DFT results

Compound, Space group, observed, Functional, Mean atomic volume [Å3/atom]
Cd2Ag2Ba, I4/mmm, -, PBE, 27.8
In2Ba3As4, C2/c, -, r²SCAN, 32.7
rock salt AgF, -, volume = 14.89 Å³/atom (diffraction), PBE0, 15.6
NiCdO2, R-3m, -, r2SCAN+U, 11.0
monoclinic ReO2, -, ReO2 (Pbcn): volume = 10.41 Å³/atom (diffraction), r²SCAN, 10.8
ZnLi2B2O5, P1, -, HSE06, 9.5
Rb2AgP, Cmcm, -, r2SCAN+rVV10, 30.4
CoNaO2, Pna21, -, r2SCAN+U, 13.3